First-principles data

Ni$_2$B (dinickel boride) (space group I4/mcm, tetragonal)
functional: DFT (r2SCAN)
computed band-gap energy: 0.00 eV
lab value: band gap = 0 eV (metallic, no gap)

alpha-germanium monoselenide (space group Pnma, orthorhombic), nanosheet, 1 layer
functional: rSCAN
VBM depth below vacuum: 4.69 eV
lab value: GeSe (orthorhombic (GeS-type, Pnma)): ionisation energy = 5.47 eV (photoemission)